DFT (PBE) run on cubic Fe7Co [Im-3m, no. 229] (remark: doubtful: it includes the strain energy of another functional's geometry) finished: formation energy = 0.06 eV per atom
PBE+D3(BJ) run on 3R-MoSSe, uniaxially strained by +2% along [11-20] finished: calculated VBM–CBM gap = 0.65 eV [measured: MoSSe (P3m1): optical gap = 1.78 eV (film, 1 layer, 0 K, photoluminescence of the neutral exciton)]
LAK run on Y3Pd4 [R-3], +1.5% uniaxial strain along [0001] finished: electronic DOS in a window of about ±0.4 eV centered on the Fermi energy = 0.496 states/eV per atom
DFT (PBE) run on LiAlTi2O6 [Pmm2], at 9 GPa finished: a-axis length = 3.166 Å, unit cell dimension b = 8.599 Å, c = 3.856 Å, mass density = 3.570 g/cc, ⟨dNN⟩ = 1.826 Å, d_min(Ti–first shell) = 1.745 Å
LAK run on willemite-II Si3N4 [I-43d, no. 220] (remark: doubtful: it includes the strain energy of another functional's geometry) finished: formation energy = -1.16 eV per atom [measured: Si3N4 (phase not stated): formation enthalpy = -787.8 kJ/mol (298.15 K)]
revPBE run on cubic Sr2HfFeO6 [Fm-3m, no. 225], ferromagnetic finished: net magnetic moment μ = 0.20 μ_B/atom
hybrid DFT (HSE06) run on trigonal CdZnS2 [P3m1, no. 156], under biaxial strain of +3% in the (0001) plane, other dimensions fixed finished: calculated VBM–CBM gap = 2.45 eV
HSE06@PBE run on monoclinic Ga3AlP3As [Cm, no. 8], +3% equibiaxial strain in (010) finished: calculated minimum vertical band gap = 1.869 eV
DFT (PBEsol) run on orthorhombic Pb2TiSnO6 [Pmm2, no. 25] finished: harmonic average of the effective mass of holes over crystal directions = 0.560 m₀
WC run on orthorhombic TiZr2Se6 [Immm, no. 71] finished: net magnetic moment μ = 0.07 μ_B/atom
DFT (PBE) run on orthorhombic W2MoO9 [Cmmm, no. 65], +1.2% equibiaxial strain in (001) finished: mean atomic volume = 15.7 Å^3/atom
DFT (PBEsol) run on PbBiSbTe4 [I-4m2], at 3 GPa finished: mean atomic volume = 32.3 Å^3/atom